[r2SCAN+U] Ba2Nd2Fe4O11 (Cmmm, orthorhombic), (111) face: γ_surf = 1.35 J/m2
[r²SCAN] Zr4GaSb (P-6m2, hexagonal): density = 7.36 g/cm³, E_compound − E_competing phases = 112 meV per atom, E_coh per atom = 5.26 eV atom⁻¹, electronic DOS g(E_F) = 0.27 per eV per atom
[r²SCAN] Fe21Ge4BAs3 (P-3m1, trigonal): ΔE_f = -0.01 eV atom⁻¹
[GGA-PBEsol] NiPtPb3 (Pnma, orthorhombic): calculated bandgap energy = 0.00 eV
[HSE] reidite (zirconium silicate): bulk modulus K at the HSE06 level = 249 GPa, G_HSE06 = 116 GPa, HSE06 Young's modulus = 300 GPa [expt.: ZrSiO4 (phase not stated): shear modulus 109 GPa (isotropic average); ZrSiO4 (zircon, I41/amd): bulk modulus 224.9 GPa (single crystal, 300 K, single-crystal X-ray diffraction in diamond-anvil cell), Young's modulus 195 GPa (298 K)]
[HSE] tetragonal BiOCl (P4/nmm): calculated smallest valence-to-conduction band separation at the same k-point = 4.11 eV, calculated E_g (with SOC) = 3.23 eV [expt.: smallest direct gap 3.5 eV (298 K, optical absorption), band gap 3.19 eV (indirect)]
[the study of a defect (r2SCAN+rVV10, against HSE06's band edges, with one trapped carrier's self-interaction removed)] BiSc4IrSb4I30 (P1), Mg on Sc's site: defect formation energy E_f (E_F at midgap, most favorable chemical potentials) = -0.14 eV
[r2SCAN+rVV10] OsSeS (P213): bulk elastic modulus = 195 GPa